Calculated properties

| formula | symmetry | case | theory | remark | result | expt. |
|---|---|---|---|---|---|---|
| Mo1 Nb1 Pt4 Si6 | Pm | - | DFT (PBE) | - | E_form -0.6 eV atom⁻¹ | - |
| S1 Se1 Zn2 | P3m1 | (0001)-plane biaxial strain: +2% | RPBE | - | theoretical bandgap 1.4 eV | - |
| Si3GeSn2 | I-4m2 | at 3 GPa | DFT (PBE) | - | volume per atom 25 Å³ per atom | - |
| Cd3 Se3 Sn1 Te1 | Pmmm | - | PET-OMat-S (machine-learned potential) | doubtful: it includes the strain energy of another functional's geometry | E_form -0.4 eV atom⁻¹ | - |
| Ge7C | P-43m | +3% biaxial strain in the (001) plane | AM05 | - | density of states N(E) averaged over approximately EF ± 0.2 eV 0.105 states/eV per atom | - |
| Ni1 Pd1 Ru6 Si4 | Pm | (001)-plane biaxial strain: -1.5% | DFT (PBE) | - | longest center-to-vertex distance in the Ni coordination polyhedron 2.865 Å; perpendicular strain ε⊥ along the (001) normal 1.708 % | - |
| BaSrPtO4 | I4mm | - | MACE-MPA-0 (machine-learned potential) | - | volume per atom 15 Å³ per atom | - |
| Al5 Cu1 Mo1 W1 | P4/mmm | (110)-plane biaxial strain: +1.5% | EAM (force field) | - | volume per atom 16 Å³ per atom | - |
| Ni5Au7AgSn3 | Amm2 | - | DFT (PBE) | doubtful: it includes the strain energy of another functional's geometry | E_form 0.1 eV atom⁻¹ | - |
| Co7 Ga16 Hf6 | Fm-3m | - | DFT (PBE) | - | largest local magnetic moment (spin contribution) 0.000 μ_B | - |
| gaspéite (nickel carbonate) | - | -1% uniaxial strain parallel to [11-20] | DFT (r2SCAN) | - | volume per atom 9 Å³ per atom | unstrained NiCO3 (R-3c): volume = 8.98 Å³/atom (diffraction) |
| Al1 Ga3 In1 Sb5 | Imm2 | (001)-plane biaxial strain: -1.2% | PBE+D4 | - | volume per atom 30 Å³ per atom | - |
| C4 Si1 Sn3 | P-43m | under biaxial strain of +1.6% in the (001) plane, other dimensions fixed | DFT-LDA | - | lowest optical phonon frequency at Γ (imaginary shown as negative) 141.5 cm⁻¹; average electronic part of the relative permittivity 9.298; static refractive index n(0) averaged over directions 3.049 | - |
| Zr2CSi | Pmmn | at 3 GPa | LAK | - | density of states N(E) averaged over approximately EF ± 0.2 eV 0.206 states/eV per atom | - |
| Hf1 Se8 Zr3 | Pmmm | - | SevenNet-l3i5 (machine-learned potential) | - | volume per atom 24 Å³ per atom | - |
| S1 Se3 W2 | - | sheet, in-plane εxx = εyy = +0.5% | PW91 | doubtful | valence band maximum below the vacuum level 5.3 eV | - |
| WMoN2 | P3m1 | +1% biaxial strain in the (10-10) plane | DFT (r2SCAN) | - | density of states N(E) averaged over approximately EF ± 0.2 eV 0.659 states/eV per atom | - |
| wurtzite ZnTe | P63mc | - | DFT (PBEsol) | - | volume per atom 28 Å³ per atom | volume = 27.59 Å³/atom (diffraction) |
| F6 Hg1 Mn2 | P42/mnm | - | PBE+U | - | E_form -2.5 eV atom⁻¹ | - |
| Hg8 S7 Se1 | P3m1 | - | RPBE | doubtful: it includes the strain energy of another functional's geometry | E_form 0.1 eV atom⁻¹ | - |
| Cd1 Ir4 | R-3m | (0001)-plane biaxial strain: +0.75% | DFT (r2SCAN) | - | perpendicular strain ε⊥ along the (0001) normal -0.489 % | - |
| TaW3CN3 | P3m1 | - | DFT (PBEsol) | - | density of states N(E) averaged over approximately EF ± 0.2 eV 0.378 states/eV per atom | - |
| Mo3 N4 W1 | P-3m1 | - | PET-OMat-S (machine-learned potential) | without LO-TO splitting | highest Γ-point phonon frequency 621 cm⁻¹ | - |
| beta-TaNO | P21/c | -4.5% biaxial strain in the (001) plane | PET-MAD-S 1.6 (machine-learned potential) | - | volume per atom 10 Å³ per atom | unstrained TaNO (P21/c): volume = 10.66 Å³/atom (diffraction) |
| As1 Au1 Br1 Sb1 | R3m | - | PET-MAD-S 1.6 (machine-learned potential) | - | volume per atom 27 Å³ per atom | - |
| Ge3 Si2 Sn3 | Pmm2 | - | GFN1-xTB (tight binding) | - | volume per atom 27 Å³ per atom | - |
| galena (lead sulfide) | - | - | MACE-MPA-0 (machine-learned potential) | - | volume per atom 27 Å³ per atom | volume = 26.15 Å³/atom (diffraction) |
| Ca1 Cl4 Mg1 | C2/m | +2% [010] uniaxial strain, lateral dimensions fixed | r2SCAN0 | - | theoretical smallest valence-to-conduction band gap at the same k-point 7.526 eV | - |
| Al1 Ga2 In3 P6 | Cm | +1% uniaxial strain parallel to [100] | DFT (PBEsol) | - | volume per atom 23 Å³ per atom | - |
| Si4CSn3 | Pm | +2.4% uniaxial strain along [100] | DFT (r2SCAN) | - | density of states N(E) averaged over approximately EF ± 0.2 eV 0.203 states/eV per atom; total energy per atom referenced to zero strain 3.948 meV per atom; uniaxial tensile stress (negative in compression) 2.355 GPa | - |
| WMoP3Sb | Cm | - | WC | - | density of states N(E) averaged over approximately EF ± 0.2 eV 0.184 states/eV per atom | - |
| Hf2ZrTiO8 | Cm | at 4 GPa | hybrid DFT (HSE06) | - | theoretical bandgap 4.5 eV | - |